{"compound": "Cs₂Hg₄PbPd₃", "space_group": "R3̄m", "method": "DFT (r2SCAN)", "density ρ [g/cm3]": 8.98, "energy above the convex hull of competing phases [meV/atom]": 24, "atomisation energy per atom [eV atom⁻¹]": 2.11, "total DOS at the Fermi energy [per eV per atom]": 0.56}
{"compound": "ferric oxychloride", "space_group": "Pmmn", "method": "r²SCAN+U+rVV10", "magnetic moment per atom [μB/atom]": 0.0}
{"compound": "atom of thallium dislodged from its site in an InP lattice held at −0.2% strain", "method": "DFT (PBEsol)", "Frenkel defect energy [eV]": 4.73, "relaxation volume ΔV per pair [Å3]": -8.28}
{"compound": "Ir₂P₂Rb (001) surface", "space_group": "I4/mmm", "system": "same facet, different termination", "method": "r²SCAN+rVV10", "surface energy γ [J/m^2]": 0.7}
{"compound": "rock-salt ScSb", "space_group": "Fm-3m", "system": "(100) surface", "method": "r²SCAN+rVV10", "surface energy γ [J/m^2]": 0.8}
{"compound": "InGa(BO3)2", "space_group": "R-3", "system": "(10-14) surface, against: GaAs", "method": "band alignment (HSE06, as a correction to r²SCAN+rVV10)", "HSE06 conduction band offset relative to GaAs [eV]": 0.42, "hole barrier height Φ_h from GaAs (HSE06) [eV]": 3.63, "HSE06 min(CBO, VBO) vs. GaAs [eV]": 0.42}
{"compound": "F₆KKrP", "space_group": "F4̄3m", "method": "DFT (r2SCAN)", "V/N [Å³ per atom]": 19}
{"compound": "Ba₂CaPd₂ (213̄1) surface", "space_group": "R3̄", "method": "DFT (r2SCAN)", "work function [eV]": 2.2}
{"compound": "IrZr", "space_group": "Pm3̄m", "method": "DFT (PBE)", "density ρ [g/cm3]": 13.03, "energy above the convex hull of competing phases [meV/atom]": 95, "atomisation energy per atom [eV atom⁻¹]": 7.55, "total DOS at the Fermi energy [per eV per atom]": 0.93}
{"compound": "Ca5Pd2", "space_group": "C2/c", "method": "DFT (r2SCAN)", "magnetic moment per atom [μB/atom]": 0.0}
{"compound": "pentatungsten trisilicide (111) surface", "space_group": "I4/mcm", "method": "DFT (r2SCAN)", "surface energy γ [J/m^2]": 2.6}
{"compound": "ordered Mg₀.₅Zn₀.₅O (101̄0) surface", "space_group": "P3m1", "method": "DFT (r2SCAN)", "surface energy γ [J/m^2]": 1.3}
{"compound": "Si:Ga ([Ga] = 3×10¹³ cm⁻³, strain ε = +0.3%)", "method": "VASP (r²SCAN)", "binding energy [meV]": 43.5, "carrier freeze-out temperature [K]": 55.4}
{"compound": "β-lithium metatitanate", "system": "ion: Mn4+", "method": "a hybrid's calculation of manganese's light (HSE06 ΔSCF on r²SCAN+U's structure, scaled to measurement)", "Mn⁴⁺ ²E emission energy [eV]": 1.80}
{"compound": "Al₁₀C₁₀Ho₃Rb", "space_group": "P2₁/m", "method": "DFT (r2SCAN)", "E_form [eV atom⁻¹]": -0.4}
{"compound": "Mg3AlP3", "space_group": "P21/c", "method": "DFT (r2SCAN)", "theoretical smallest valence-to-conduction band separation at the same k-point [eV]": 1.94}
{"compound": "La₃O₅PTh", "space_group": "P3m1", "method": "DFT (r2SCAN)", "V/N [Å³ per atom]": 18}
{"compound": "AuBiRa (110) surface", "space_group": "I4₁md", "method": "r²SCAN+rVV10", "surface energy γ [J/m^2]": 0.5}
{"compound": "InNi₄Sr", "space_group": "F4̄3m", "method": "DFT (PBE)", "density ρ [g/cm3]": 7.77, "energy above the convex hull of competing phases [meV/atom]": 81, "atomisation energy per atom [eV atom⁻¹]": 3.89, "total DOS at the Fermi energy [per eV per atom]": 0.79}
{"compound": "Hf₂N₃Nb", "space_group": "P6̄m2", "method": "DFT (r2SCAN)", "V/N [Å³ per atom]": 11}
{"compound": "aluminum-doped 4H-SiC with a doping concentration of 10^20.7 cm⁻³, annealed at 1250 °C after growth at 2200 °C, an anion share of 1 and a hydrogen pressure of 10^−4 bar", "method": "VASP (PBEsol with hybrid band edges)", "remark": "hydrogen from H2 or its compound with the anion, whichever gives it the lower chemical potential", "log10 p (cm^-3)": 18.47, "acceptor level above the valence band maximum [eV]": 0.354, "log10 concentration at the solubility limit (at./cm³)": 20.36, "supersaturation in energy terms [eV]": 0.278}
{"compound": "cubic Cl₃RbSr", "method": "r²SCAN+rVV10", "magnetic moment per atom [μB/atom]": 0.0}
{"compound": "CaHfO₅Si", "space_group": "C2/c", "method": "DFT (r2SCAN)", "E_form [eV atom⁻¹]": -3.5}
{"compound": "S₄SnZn₂", "space_group": "I4̄", "method": "r²SCAN+rVV10", "density ρ [g/cm3]": 4.09, "atomisation energy per atom [eV atom⁻¹]": 3.46}